Hg8S2Se3Te3 (#6) was studied in Stillinger-Weber (force field), where its GH equals 16.84 GPa, its VRH Young's modulus equals 45.40 GPa, its VRH Poisson's ratio equals 0.348, its speed of sound (longitudinal, polycrystalline) equals 2.984 km s⁻¹, its transverse elastic wave velocity in the polycrystal equals 1.440 km s⁻¹ and its Debye characteristic temperature from elastic data equals 156.4 K.
GeLa2O7Si (#8) was studied in r²SCAN, where its average electron effective mass equals 0.55 m₀.
ordered Hf0.5Zr0.5O2 (#31) was studied in GGA-PBE, where its cell volume per atom equals 13.0 Å³ per atom.
AlB2N3 (#36) (+1.6% biaxial strain in the (010) plane) was studied in r²SCAN, where its cell volume per atom equals 7.4 Å³ per atom.
Within PET-OMat-S (machine-learned potential), Mo6S8Tl (#148) is found to have an enthalpy of formation of -0.68 eV/atom.
Within GGA-PBE, O5TaV (#11) (-1% uniaxial strain along [100]) (remark: doubtful) is found to have an average electron effective mass of 4.63 m₀.
Within PET-OMAD-S (machine-learned potential), ordered Sn1.5Ge1.5N4 (#5) (+0.5% uniaxial strain along [100]) is found to have a cell volume per atom of 13.0 Å³ per atom.
Within r²SCAN, Fe2MnNi9 (#164) (+1.5% biaxial strain in the (0001) plane, other dimensions held) is found to have a DOS near EF (about ±0.4 eV) of 0.555 states/eV per atom, a spin polarization near EF of -45.94 % and a maximum local spin moment of 3.647 μ_B.
Within r2SCAN+rVV10, Bi2Te3-type In2Te3 (R-3m) (on the lattice of Sb2Te3) is found to have a DOS near EF (about ±0.2 eV) of 0.340 states/eV per atom.
NbWS3Se (P3m1) (-2.4% biaxial strain in the (0001) plane, other dimensions held) was studied in optB88-vdW, where its calculated energy gap equals 0.00 eV.
ordered Sn0.25Si0.75 (#160) (+1.5% biaxial strain in the (0001) plane) was studied in GFN1-xTB (tight binding), where its strain energy equals 4.201 meV atom⁻¹ and its mean in-plane stress σ∥ (positive = tensile) equals 1.802 GPa.
Within PET-OMat-S (machine-learned potential), C3Ta2Zr (#164) is found to have a cell volume per atom of 11.8 Å³ per atom.
CoGeNiSi (#11) (+0.75% uniaxial strain along [001]) was studied in MACE-MPA-0 (machine-learned potential), where its cell volume per atom equals 12.7 Å³ per atom.
GaInN3Sc (#156) was studied in GGA-PBEsol, where its enthalpy of formation equals -0.67 eV/atom.
Within GGA-PBE, rhombohedral LaAlO3 (R-3c) is found to have a unit cell dimension a of 5.411 angstrom, a c-axis lattice parameter of 13.19 angstrom, a ρ of 6.373 g/cc and an avg. NN distance rNN of 2.036 angstrom. Experimentally, LaAlO3 (R-3c) has a = 3.792 Å (pseudocubic, 298 K, pseudocubic cell) and a density of 6.51 g/cm³ (pseudocubic perovskite, single crystal, 298 K).
Ag2AsBiK4 (#38) (-1.5% biaxial strain in the (001) plane) was studied in GGA-PBEsol, where its largest Ag–ligand distance in the first coordination shell equals 3.110 angstrom and its strain along the (001) plane normal equals 1.157 %.
BaSi2 (#191) (-1% uniaxial strain along [1-100]) was studied in GGA-PBEsol, where its unit cell dimension a equals 4.081 angstrom, its c-axis lattice parameter equals 5.016 angstrom, its ρ equals 4.399 g/cc, its avg. NN distance rNN equals 2.719 angstrom, its shortest center-to-vertex distance in the Ba coordination polyhedron equals 3.426 angstrom and its largest Ba–ligand distance in the first coordination shell equals 3.460 angstrom. In the lab, unstrained BaSi2 (P6/mmm) shows a = 4.39, c = 4.83 Å (diffraction). In the lab, unstrained BaSi2 (orthorhombic BaSi2 type, Pnma) shows a density of 3.54 g/cm³.
Within SevenNet-l3i5+D3(BJ) (machine-learned potential), Cl4HfI4Zr (#3) is found to have a GH of 4.74 GPa and a VRH Young's modulus of 12.27 GPa.
AuHO (#39) (-0.8% biaxial strain in the (100) plane) was studied in optB86b-vdW (remark: doubtful: the gap is so narrow that the bands may be inverted), where its hole effective mass mh* harmonically averaged over directions equals 0.456 m₀.
Ga3Ru5 (#65) was studied in MACE-MPA-0 (machine-learned potential), where its lowest q = 0 optical phonon frequency ν_opt (minus sign if imaginary) equals -34.35 cm-1.
Within rev-vdW-DF2, Br3P (#173) is found to have an average electron effective mass of 1.04 m₀.
Within PBE+U, Ca3Ni2O6 (R-3c) is found to have an enthalpy of formation of -2.29 eV/atom.
AlCoFe2 (#123) was studied in PET-OMat-S (machine-learned potential), where its lowest q = 0 optical phonon frequency ν_opt (minus sign if imaginary) equals 185.1 cm-1.
Within optB88-vdW, rock salt AgBr is found to have a cell volume per atom of 24.8 Å³ per atom. In experiments on it, the volume is 24.07 Å³/atom (diffraction).